Calculated properties

* hexagonal Co-Ru compound CoRu₃(0001) slab (space group P6̄m2, hexagonal): r2SCAN meta-GGA r2SCAN Ead(H₂O) -0.53 eV, r2SCAN Ead(NH₃) -1.01 eV, ΔEad(H₂O) − ΔEad(NH₃) from DFT with r²SCAN 0.473 eV
* orthorhombic Bi₂Ga₄O₉ (bismuth gallium oxide) (space group Pbam, orthorhombic): G0W0 with the Bethe-Salpeter equation (from r2SCAN) calculated optical gap E_opt from G_0W_0 plus the Bethe-Salpeter equation 4.52 eV, lowest G₀W₀-BSE excitation energy at Q = 0 4.55 eV, calculated exciton binding energy Eb accounted for in the optical band gap 0.42 eV; vs measured: band gap = 2.75 eV (powder)
* cubic SrMg₃Zn₁₂S₁₆ (strontium magnesium zinc sulfide) (space group I4̄3m, cubic): r2SCAN meta-GGA volume 21.0 A^3/atom
* monoclinic In₈Ag₈OTe₁₅ (space group C2, monoclinic): HSEsol density ρ 6.14 g/cm3, E_hull (compound itself excluded from the hull) 56 meV/atom